Computed values

r2SCAN+D4 predicts that wolframite-type zinc tungstate has a V/N of 10.9 Å³ per atom. In experiments on it, the volume is 11.03 Å³/atom (diffraction). DFT (r2SCAN) gives AgTl2Bi2 (Amm2) a V/N of 29.1 Å³ per atom. r2SCAN+rVV10 predicts that KLiBe2F6 (P4_2/nnm) has a V/N of 19.4 Å³ per atom. DFT (r2SCAN) predicts that PbTiTeO6 (P312) has a V/N of 14.1 Å³ per atom. r2SCAN+rVV10 gives PtS2 (platinum disulfide) (P6_3mc) a V/N of 19.3 Å³ per atom. In experiments on PtS2 (P-3m1), the volume is 18.26 Å³/atom (diffraction). DFT (r2SCAN) gives VCrH2 (P2/m) a V/N of 8.5 Å³ per atom. hybrid DFT (HSE06) predicts that Li2SrNb2O7 (I4/mmm) has a V/N of 11.7 Å³ per atom. In the lab, Li2SrNb2O7 (I4/mmm) shows a volume of 11.76 Å³/atom (diffraction). DFT (PBEsol) gives pyrochlore bismuth platinate a V/N of 12.8 Å³ per atom. Measurements on it find a volume of 12.68 Å³/atom (diffraction). r2SCAN+rVV10 gives KBiTe (P4/nmm) a V/N of 37.0 Å³ per atom. DFT (r2SCAN) gives Sr2HfTiO6 (P2_1/c) a V/N of 12.8 Å³ per atom. r2SCAN+rVV10 predicts that cubic Laves phase LuAl2 has a V/N of 18.9 Å³ per atom. DFT (r2SCAN) predicts that W3Be2B2 (Immm) has a V/N of 10.1 Å³ per atom. DFT (r2SCAN) gives hexagonal Fe3Sn a V/N of 14.2 Å³ per atom. As measured, it has a volume of 13.98 Å³/atom (diffraction). DFT (PBEsol) predicts that LaAuSiH (P3m1) has a V/N of 16.7 Å³ per atom. r2SCAN+rVV10 gives KNaLi2(SO4)2 (P-3m1) a V/N of 13.5 Å³ per atom. DFT (r2SCAN) gives BeAl2O4 (R32) a V/N of 13.7 Å³ per atom. In experiments on BeAl2O4 (Pnma), the volume is 8.14 Å³/atom (diffraction). DFT (r2SCAN) gives KLu2Zn4Ge2 (P-3m1) a V/N of 21.4 Å³ per atom. r2SCAN+rVV10 predicts that MgSn2F6 (Fm-3m) has a V/N of 12.7 Å³ per atom. rev-vdW-DF2 predicts that Pb2CdO2Cl2 (C2/m) has a V/N of 21.9 Å³ per atom. DFT (r2SCAN) gives Sr2Pd (Pnma) a V/N of 32.7 Å³ per atom. r2SCAN+rVV10 predicts that Cs3CdBr5 (I4/mcm) has a V/N of 39.0 Å³ per atom. In the lab, it shows a volume of 40.29 Å³/atom (diffraction). DFT (r2SCAN) predicts that Pb2MgWO6 (lead magnesium tungstate) (R-3) has a V/N of 12.7 Å³ per atom. In the lab, Pb2MgWO6 (Pnma) shows a volume of 12.88 Å³/atom (diffraction). DFT (r2SCAN) gives BaAg2Te2 (C2/m) a V/N of 31.3 Å³ per atom. DFT (PBEsol) gives LiPt2 (Fd-3m) a V/N of 16.5 Å³ per atom. Experiment gives LiPt2 (Fd-3m) a volume of 18.29 Å³/atom (diffraction). DFT (r2SCAN) gives ThHg6 (P4/mmm) a V/N of 25.8 Å³ per atom. vdW-DF3-opt2 predicts that Ca2Br3F (Pnma) has a V/N of 25.9 Å³ per atom. DFT (r2SCAN) predicts that LaPO4 (I41/amd) has a V/N of 13.8 Å³ per atom. In the lab, LaPO4 (P21/c) shows a volume of 12.74 Å³/atom (diffraction). r2SCAN+rVV10 gives Y3O4Br (Cmcm) a V/N of 17.1 Å³ per atom. r2SCAN+rVV10 gives ZrNI (zirconium nitride iodide) (P2_1/c) a V/N of 24.4 Å³ per atom. DFT (r2SCAN) gives K2LiCoH6 (P-3m1) a V/N of 12.7 Å³ per atom. DFT (r2SCAN) gives Y2Ni2Ga7Ge (I4mm) a V/N of 17.3 Å³ per atom. DFT (r2SCAN) predicts that InGaS2 (C2/m) has a V/N of 24.5 Å³ per atom.